Fe<sub>5</sub>Ni<sub>6</sub>Ir (Immm, no. 71) by DFT (r2SCAN) → electric field gradient V<sub>zz</sub> at Ir 3.13 ×10²¹ V/m², EFG asymmetry parameter η at the Ir site 0.06, magnitude of C<sub>Q</sub>(Ir) 61.8 MHz, maximum iridium nuclear quadrupole resonance (NQR) frequency 30.9 MHz
Ba<sub>2</sub>IrSbN (P4/mmm, no. 123) by r²SCAN+rVV10 → magnitude of C<sub>Q</sub>(Ir) 1282 MHz, maximum iridium nuclear quadrupole resonance (NQR) frequency 641 MHz
clinopyroxene MgGeO<sub>3</sub> (C2/c, no. 15), Sb<sub>Ge</sub> center by r²SCAN with HSE06 band edges → (+1/0) thermodynamic transition level above the valence band edge 3.15 eV, (+1/0) thermodynamic transition level below the conduction band edge 1.44 eV
C3H4LiN7O (P-1), at 300 K by r²SCAN+rVV10 → percent of heat-carrying phonon scattering due to four-phonon processes 15, coherences' conductivity κ<sub>C</sub> as a percentage of total lattice thermal conductivity 6
GaGeAsSe (P3m1, no. 156) by r²SCAN+rVV10 → 1D u<sub>rms</sub>(Ga) at 298 K 0.113 Å, 1D u<sub>rms</sub>(Ge) at 298 K 0.108 Å, 1D u<sub>rms</sub>(As) at 298 K 0.108 Å, 1D u<sub>rms</sub>(Se) at 298 K 0.110 Å
SrMnAuP (P4/nmm, no. 129) by r²SCAN+SOC → orbital contribution to the Mn magnetic moment with spins oriented along the c axis 0.009 Bohr magnetons, local orbital moment on Mn for spin quantisation along the a axis 0.011 Bohr magnetons
Rh<sub>2</sub>S<sub>3</sub> (R-3c, no. 167) by DFT (r2SCAN) → effective mass of the hole polaron 0.80 m_0
TlMnGaF6 (P312) by r²SCAN+SOC → magnetic anisotropy energy density -0.0068 MJ/m³, magnetocrystalline anisotropy (MCA) -0.0064 meV per magnetic atom
AgAuZn (P-6m2, no. 187) by DFT (r2SCAN) → electric field gradient V<sub>zz</sub> at Au -3.99 ×10²¹ V/m², EFG asymmetry parameter η at the Au site 0.00, magnitude of C<sub>Q</sub>(Au) 52.8 MHz, maximum gold nuclear quadrupole resonance (NQR) frequency 26.4 MHz
interface of GaAs with In<sub>0.3125</sub>Al<sub>0.5</sub>Ga<sub>0.1875</sub>P on a (001) GaAs substrate by HSE06+SOC → conduction band offset of In<sub>0.3125</sub>Al<sub>0.5</sub>Ga<sub>0.1875</sub>P with respect to GaAs 0.135 eV
cristobalite SiO<sub>2</sub> (P4<sub>1</sub>2<sub>1</sub>2, no. 92), at T = 300 K by DFT (r2SCAN) → κ<sub>ph</sub> 8.1 W m-1 K-1, isotopically pure κ<sub>ph</sub> 8.1 W m-1 K-1, lattice thermal conductivity at a grain size of 100 nm 7.0 W m-1 K-1, lattice thermal diffusivity α<sub>L</sub> 4.7 mm²/s, heat-capacity-weighted anharmonic phonon linewidth as a percentage of frequency 2.7; vs experiment: thermal conductivity = 6.15 W/(m K) (powder, 295 K)
ordered In<sub>0.25</sub>Al<sub>0.75</sub>N (Cm, no. 8) by DFT (r2SCAN) → powder d<sub>eff</sub> 1.62 pm/V, max. d<sub>SHG</sub> (all polarizations parallel) 2.34 pm/V
Ca<sub>6</sub>SiN<sub>2</sub> (C2/m, no. 12) by r²SCAN+rVV10 → formation energy from the elements -0.72 eV atom⁻¹
Cd<sub>2</sub>ZnS<sub>3</sub> (Imm2, no. 44) by DFT (r2SCAN) → effective mass of the hole polaron 0.90 m_0
Y<sub>3</sub>PtGa<sub>3</sub>Sn<sub>2</sub> (P-62m, no. 189) by DFT (r2SCAN) → electric field gradient V<sub>zz</sub> at Pt -3.56 ×10²¹ V/m², EFG asymmetry parameter η at the Pt site 0.00
C<sub>7</sub>H<sub>7</sub>LaN<sub>2</sub>O<sub>8</sub> (P-1, no. 2), holes by HSE06+SOC (remark: The holes are so heavy that they may hop rather than move in bands, which the calculation assumes) → Seebeck coefficient S at T = 900 K and doping concentration 1e+18 cm⁻³ 845 uV/K, Seebeck coefficient S at T = 900 K and doping concentration 1e+19 cm⁻³ 646 uV/K, Seebeck coefficient S at T = 900 K and doping concentration 1e+20 cm⁻³ 448 uV/K, Seebeck coefficient S at T = 900 K and doping concentration 1e+21 cm⁻³ 253 uV/K
MgCoFeO4 (P4122) by r²SCAN+U → formation energy from the elements -1.91 eV atom⁻¹
Zr<sub>4</sub>Os<sub>2</sub>C (Fd-3m, no. 227) by DFT (r2SCAN) → electric field gradient V<sub>zz</sub> at Os -6.93 ×10²¹ V/m², EFG asymmetry parameter η at the Os site 0.00, magnitude of C<sub>Q</sub>(Os) 144 MHz, maximum osmium nuclear quadrupole resonance (NQR) frequency 72.0 MHz
YNiSb (F-43m, no. 216), Va<sub>Y</sub> center by hybrid DFT (HSE06) → (0/−1) thermodynamic transition level above the valence band edge 0.28 eV, (0/−1) thermodynamic transition level below the conduction band edge 0.16 eV
Rh<sub>3</sub>IrPt<sub>4</sub> (C2/m, no. 12), 193Ir Mössbauer spectrum by DFT (r2SCAN) → quadrupole splitting ΔE<sub>Q</sub> of Ir 0.18 mm/s, electric field gradient V<sub>zz</sub> at Ir 1.11 ×10²¹ V/m², EFG asymmetry parameter η at the Ir site 0.56
InTiIrO<sub>6</sub> (P4<sub>2</sub>nm, no. 102), 193Ir Mössbauer spectrum by DFT (r2SCAN) → quadrupole splitting ΔE<sub>Q</sub> of Ir 3.45 mm/s, electric field gradient V<sub>zz</sub> at Ir 22.4 ×10²¹ V/m²
ZnSnP<sub>2</sub> (100)/AlInAs<sub>2</sub> (001) [zincblende (100)], lattice match 3 by r²SCAN+rVV10 with dielectric-dependent hybrid r²SCAN band edges (remark: not checked against measurements) → valence band offset of ZnSnP<sub>2</sub> with respect to AlInAs<sub>2</sub> 0.00 eV, conduction band offset of ZnSnP<sub>2</sub> with respect to AlInAs<sub>2</sub> 0.19 eV
Ag<sub>6</sub>AuSb (P4/mmm, no. 123), 197Au Mössbauer spectrum by DFT (r2SCAN) → quadrupole splitting ΔE<sub>Q</sub> of Au -0.70 mm/s, electric field gradient V<sub>zz</sub> at Au -6.61 ×10²¹ V/m², EFG asymmetry parameter η at the Au site 0.00
Rb2S3Tc (C2/m, monoclinic) by r²SCAN+rVV10 → calculated smallest direct band-gap energy E<sub>g</sub>,dir 0.39 eV